HgNO3I (No. 62), two-dimensional structure, 2 layers by r2SCAN+D3(BJ) (remark: doubtful) => hole mass (harmonic mean over directions) 2.659 m_e
Hf2PtNiSi2 (No. 160), (11-20) facet, 8.3 Å film by LDA => electron affinity 4.18 eV
ZrTi2VN4 (No. 166) by PBEsol => elastic constant C33 503.7 GPa, elastic constant C44 219.4 GPa, Poisson's ratio (Hill average) 0.245, longitudinal speed of sound in a polycrystal 9.254 km/s, transverse speed of sound in a polycrystal 5.378 km/s, elastic Debye temperature 833.5 K
RhPt2 (I4/mmm), Pd substituting for Rh, 1 in 9 by HSE06 => density of states within about 0.4 eV of the Fermi level 1.143 states/eV per atom
Cd5ZnSe3Te3 (No. 156), Te-site Sb (Sb_Te) (site 2 of 3), 1 in 9 by MACE-MPA-0 (machine-learned potential) => substitution energy 1.23 eV
α-PbO2-type stannic oxide, Sn-site Ru (Ru_Sn), 1 in 8 by mBEEF (remark: doubtful: differences from other cells or methods may come from unequal k-meshes, smearings or other settings) => largest spin moment on one atom 1.538 μB
Co2NiCu5 (No. 25), neutral Cu-on-Co antisite (Cu_Co) (site 2 of 2), 32-atom cell, from the pure elements by r2SCAN+rVV10 => formation energy 0.05 eV
barium trisulfide (No. 41), (100) facet, 10.3 Å film by HSE06 => computed smallest direct gap 2.178 eV [experiment: BaS3 (P-421m): optical gap 2.6 eV (give or take 0.1, at room temperature, from a Tauc plot of transmittance, on a polycrystalline film)]
MoPt2 (No. 71), (001) facet, 8.3 Å film by PET-OMat-S (machine-learned potential) => surface energy 2.11 J/m2
Cu4TiTe4 (No. 121), neutral Li interstitial (Li_i), 36-atom cell by r2SCAN => largest shift of a host atom 0.089 Å
CoPt2Ni (No. 139), (100) facet, 3.8 Å film by r2SCAN+rVV10 (remark: doubtful: it includes the strain energy of another functional's geometry) => surface energy 2.54 J/m2
cubic boron phosphide by HSE06 => lattice constant a 4.519 Å, density 3.008 g/cm³, mean distance to the nearest neighbour 1.957 Å, mean distance from P to its 4 nearest neighbours 1.957 Å [experiment: a = 4.54 Å (zinc blende, single crystal, 300 K, single-crystal XRD), density 2.9 g/cm³ (sphalerite, low-temperature form)]
BaAgP (P63/mmc), (11-20) surface, 8.9 Å film by PBEsol => ionization potential 3.31 eV
ordered In0.8Al0.2As (No. 8), neutral Al-on-In antisite (Al_In) (site 1 of 2), 30-atom cell by HSE06 => computed widest gap near the Fermi level 0.877 eV, computed gap between filled and empty levels 0.877 eV
Rb2NaRhF6 (Fm-3m), (110) surface, 6.0 Å film by r2SCAN+D3(BJ) => electron affinity 2.88 eV
LaCu10In (Pmmm), neutral Cu vacancy (site 4 of 5), 24-atom cell by PBEsol => density of states within about 0.4 eV of the Fermi level 0.416 states/eV per atom
Pb5SSe3Te (No. 107) by PBEsol => volume 29.0 Å³/atom
Nb9Pd25Ge2 (C2), far pair by HISS (remark: doubtful: it includes the strain energy of another functional's geometry) => interaction energy of the pair (negative for attraction) 1.074 eV
HfPd3, thin film exposing the (0001) face, about 12 Å thick, with Pt for the outermost Pd by HSE06 => density of states within about 0.2 eV of the Fermi level 0.179 states/eV per atom
beta-gallium(III) oxide (No. 12), Ga-site Ni (Ni_Ga) (6-fold site), 25% Ni by LDA => net spin moment of the cell 1 μB, largest spin moment on one atom 0.728 μB
ReAu5 (No. 38) by PBEsol => magnetic moment 0.10 μB/atom
Ba3Ti2InO9 (P-3m1), neutral Ti interstitial, 30-atom cell, from the pure elements by MS0 (remark: doubtful: it includes the strain energy of another functional's geometry) => formation energy -2.71 eV
Ta2NbW5 (P2/m) by PET-MAD-S 1.6 (machine-learned potential) => formation energy -0.06 eV/atom
ScZrNi2 (Fm-3m), (110) surface, 4.5 Å film by GAM => work function 3.34 eV